Computed values

r²SCAN+D3(BJ) predicts that TaMoS2Se2 [P-6m2] has a density of states within about 0.4 eV of the Fermi energy of 0.416 states/eV per atom.
DFT-PBEsol gives the (100) surface of TiTaCo2Si2 [Pmn21] (5.5 Å film) an average distance from each atom to its closest neighbor of 2.353 angstrom, a height difference between the highest and lowest nuclei in the film of 3.968 angstrom and a shortest interatomic contact of 2.255 angstrom.
PET-MAD-S 1.6 (machine-learned potential) gives the (11-20) surface of RuRh [P-6m2] (8.1 Å film) a surface energy of 3.04 J m⁻².
MACE-MPA-0 (machine-learned potential) predicts that SnSi2S6 [C2] has an isotropic shear modulus μ (Hill approximation) of 14.35 GPa, a VRH Young's modulus of 36.19 GPa, a highest Γ-point phonon frequency of the simulation cell of 451.2 cm-1, a Voigt-Reuss-Hill Poisson ratio ν_VRH of 0.262, a polycrystalline longitudinal elastic wave velocity vl of 4.012 km s⁻¹ and a shear sound speed (polycrystalline) of 2.280 km s⁻¹.
DFT-PBE gives PdPtF6 [R-3] a calculated band gap of 0.00 eV.
r²SCAN+rVV10 gives a neutral missing phosphorus atom in a sheet of Cu2WP2Cl2 (28 atoms per supercell, pure elements as reference) (remark: doubtful: it includes the strain energy of another functional's geometry) an energy of formation of 1.61 eV.
MACE-MPA-0+D3(BJ) (machine-learned potential) predicts that Bi3Sb3Se2STe6 [Cm] has a bulk modulus of 35 GPa.
DFT (LDA) gives AgPt [P4/mmm] a cell volume per atom of 15.3 Å³/atom.
AM05 gives a (11-20) slab of In3Al2P5 [R3m] (film thickness 6.1 Å) a calculated band gap of 0.68 eV. In the lab, In3Al2P5 (alloy, P63mc) shows a band gap of 2.23 eV (nanostructure, 300 K, photoluminescence).
DFT (LDA) gives In2AlGaSb4 [Pm] (remark: doubtful) an isotropic shear modulus μ (Hill approximation) of 25.05 GPa, a VRH Young's modulus of 64.16 GPa, a Voigt-Reuss-Hill Poisson ratio ν_VRH of 0.281, an empirically predicted hardness HV of 3.782 GPa, a polycrystalline longitudinal elastic wave velocity vl of 3.871 km s⁻¹ and a shear sound speed (polycrystalline) of 2.137 km s⁻¹.
PBEsol+D3 predicts that SnGeSi2O8 [Cmm2] has a formation energy per atom of -2.20 eV/atom.
DFT-PBEsol predicts that a (010) slab of Zr2NbCN2 [Imm2] (film thickness 6.8 Å) has a surface energy of 1.56 J m⁻².
GFN1-xTB (tight binding) predicts that a neutral missing selenium atom (site 2 of 4) in NbW3Se8 [Pmm2] (calculated in a cell of 24 atoms) has a density of states within about 0.4 eV of the Fermi energy of 0.199 states/eV per atom.
PBE+D3(BJ) predicts that a (010) slab of Ca2SnO4 [Pbam] (film thickness 14.5 Å) has an E_vac − E_CBM of 2.51 eV.
LAK predicts that indium at the silicon position (site 2 of 3) in TiSiC2 [P3m1] (substituted fraction x = 1/9) (remark: doubtful: the moment doesn't fit the electron count, so bands are partly filled on this k-mesh) has a calculated max. energy gap near EF of 0.607 eV and a calculated ε(lowest unoccupied) − ε(highest occupied) of 0.000 eV.
DFT-PBE predicts that a (001) slab of arsenopyrite FeAsS (film thickness 5.3 Å) (remark: doubtful) has a work function φ of 4.88 eV.